Calculated properties

compound; space group; system; method; result; experiment
(001) ordered GeSe0.5S0.5 surface; Pmc2_1; -; band alignment in G0W0 (on r²SCAN's bands); "G0W0 ionization potential 5.58 eV; G0W0 electron affinity of the most stable surface 3.85 eV"; GeSe0.5S0.5 (alloy, Pnma): ionisation energy 5.6 eV (XPS)
CsInSiO4; Imm2; (010) surface; band alignment in G0W0 (on r²SCAN's bands); "G0W0 ionization potential 8.84 eV; G0W0 electron affinity of the most stable surface 3.20 eV"; -
(010) TlSn2F5 surface; P2_1/m; against: Si; band alignment in G0W0 (on r²SCAN's bands); "G0W0 ionization potential 7.36 eV; E_vac − E_CBM (G_0W_0) 2.10 eV; ΔEc relative to Si (G₀W₀, lowest-energy surface) 2.52 eV; G0W0 valence band offset Ev(Si) − Ev(material) for the most stable surface 1.42 eV; lower of the G0W0 electron and hole injection barriers from silicon 1.42 eV"; -
(001) NbO2Br surface; P2_1/m; -; band alignment in G0W0 (on r²SCAN's bands); "G0W0 ionization potential 8.59 eV; E_vac − E_CBM (G_0W_0) 5.18 eV"; -
(100) PbSiO4 surface; I4_1/amd; -; band alignment in G0W0 (on r²SCAN's bands); "G0W0 ionization potential 9.38 eV; G0W0 electron affinity of the most stable surface 7.11 eV"; -
(0001) ZrMo2O8 surface; P-3m1; -; band alignment in G0W0 (on r²SCAN's bands); "G0W0 ionization potential 10.21 eV; G0W0 electron affinity of the most stable surface 4.88 eV"; -
WO2Cl2; Cc; (100) surface; band alignment in G0W0 (on r²SCAN's bands); "G0W0 ionization potential 9.43 eV; G0W0 electron affinity of the most stable surface 5.41 eV"; -
TlAlF6; P21/c; (001) surface; band alignment in G0W0 (on r²SCAN's bands); "G0W0 ionization potential 12.82 eV; G0W0 electron affinity of the most stable surface 5.67 eV"; -
(110) LaTaON2 surface; Fmmm; -; band alignment in G0W0 (on r²SCAN's bands); "G0W0 ionization potential 5.27 eV; G0W0 electron affinity of the most stable surface 3.68 eV"; -
(0001) TlOCl surface; R-3m; -; band alignment in G0W0 (on r²SCAN's bands); "G0W0 ionization potential 8.97 eV; E_vac − E_CBM (G_0W_0) 7.09 eV"; -
(10-14) calcite-type InBO3 surface; -; -; band alignment in G0W0 (on r²SCAN's bands); "G0W0 ionization potential 9.18 eV; G0W0 electron affinity of the most stable surface 3.53 eV"; -
LiInF4; Pbcn; (010) surface; band alignment in G0W0 (on r²SCAN's bands); "G0W0 ionization potential 12.11 eV; G0W0 electron affinity of the most stable surface 3.21 eV"; -
(010) KAuO2 surface; Pmmm; -; band alignment in G0W0 (on r²SCAN's bands); "G0W0 ionization potential 4.15 eV; G0W0 electron affinity of the most stable surface 0.80 eV"; -
Ca2Ti2O5Cl2; I4/mmm; (001) surface; band alignment in G0W0 (on r²SCAN's bands); "G0W0 ionization potential 7.79 eV; G0W0 electron affinity of the most stable surface 3.82 eV"; -
tetragonal BiOI; P4/nmm; (001) surface; band alignment in G0W0 (on r²SCAN's bands); "G0W0 ionization potential 7.56 eV; G0W0 electron affinity of the most stable surface 4.79 eV"; -
(0001) PbZrMo2S6 surface; P6_3/mcm; -; G0W0 from r²SCAN, with the vacuum from r²SCAN; "G0W0 ionization potential 4.31 eV; E_vac − E_CBM (G_0W_0) 3.37 eV"; -